1. inverse perovskite Rb3AuO: LDA calculated band-gap energy 0.00 eV
2. ordered MgCl1.5Br0.5 in Pmm2: r2SCAN+D3(BJ) calculated density 2.411 g/cm3, average nearest-neighbour interatomic distance 2.377 angstrom, unit cell dimension a 3.927 angstrom, length of lattice vector b 3.966 angstrom, length of lattice vector c 10.39 angstrom, average nearest-neighbor distance at the 4-coordinate Mg site 2.389 angstrom
3. scheelite-type ScVO4, +2% biaxial strain in the (110) plane: PET-OMAD-S (machine-learned potential) strain energy E_s 3.725 meV atom⁻¹, ⟨σ_∥⟩ (tension positive) 2.886 GPa
4. CsMnSe2 in I-4m2: PBEsol net spin moment 1.00 Bohr magnetons per atom
5. Mg2GeSe4 in Fd-3m, at 1.5 GPa: HSE06 average volume per atom 22.3 Å³/atom
6. W8Hg in I4/mmm, +3.6% uniaxial strain along [001], other dimensions held: PBEsol lowest zone-center optical phonon frequency (negative if imaginary) 63.23 1/cm
7. Mg6AgGa2 in P-62m: PBEsol near-Fermi-level density of states (DOS, window half-width ≈ 0.2 eV) 0.361 states/eV per atom
8. Nb2VMo in Fm-3m: rSCAN average volume per atom 16.2 Å³/atom
9. Zr2GaP in R-3m: r²SCAN average volume per atom 19.4 Å³/atom
10. Rh2PdAuNi4Ge4 in I4mm, -0.8% biaxial strain in the (001) plane: PET-OMAD-S (machine-learned potential) (remark: without LO-TO splitting) highest phonon wavenumber at q = 0 (without LO–TO splitting) 323 1/cm
11. HgGeF6 in R-3: PBEsol average volume per atom 13.8 Å³/atom
12. AgSnF6 in P-1, -1.5% biaxial strain in the (001) plane: r²SCAN calculated band-gap energy 0.00 eV
13. BSeCl in Amm2: HSE06+D3 highest Gamma-point phonon wavenumber of the calculated cell 1045 1/cm
14. CdCN2 in R-3m, +3% biaxial strain in the (11-20) plane: PBEsol average volume per atom 13.5 Å³/atom [experimental value: unstrained CdCN2 (R-3m): volume 13.10 Å³/atom (diffraction)]
15. Ti4SnC2Se in P-6m2: r²SCAN near-Fermi-level density of states (DOS, window half-width ≈ 0.2 eV) 0.432 states/eV per atom
16. WMo2 in Fd-3m: r²SCAN (remark: doubtful) calculated density 12.90 g/cm3
17. Ta2P3 in P-6m2: vdW-DF E_form -0.59 eV atom⁻¹
18. TiAlC2 in P4/mmm: SevenNet-0 (machine-learned potential) elastic stiffness c44 115.6 GPa, polycrystalline Poisson's ratio ν (Hill average) 0.301, longitudinal wave velocity of the polycrystalline aggregate 10.37 km/s, transverse sound velocity v_t of the polycrystalline aggregate 5.527 km/s, Θ_D (elastic) 853.1 K
19. HfS2 in P6_3mc: optB88-vdW average volume per atom 22.1 Å³/atom
20. In2Al4P5As in P3m1: GFN1-xTB (tight binding) elastic stiffness c44 22.78 GPa, polycrystalline Poisson's ratio ν (Hill average) 0.320, Vickers hardness predicted by an empirical model 4.186 GPa, longitudinal wave velocity of the polycrystalline aggregate 5.551 km/s, transverse sound velocity v_t of the polycrystalline aggregate 2.854 km/s, Θ_D (elastic) 334.3 K
21. Y2Sc in Cmcm, on the lattice of La2Sc: LDA near-Fermi-level density of states (DOS, window half-width ≈ 0.4 eV) 1.768 states/eV per atom
22. LiFeTi2O6 in R3: PBEsol+SOC (remark: not the ground state) maximum local spin moment 3.932 μ_B, maximum on-site orbital magnetic moment (absolute value) 0.018 μ_B
23. BaSrTa4O12 in P2/m: r2SCAN+rVV10 electron effective mass 1.00 m_0
24. Pt5AlGa in P4/mmm: r²SCAN calculated band-gap energy 0.00 eV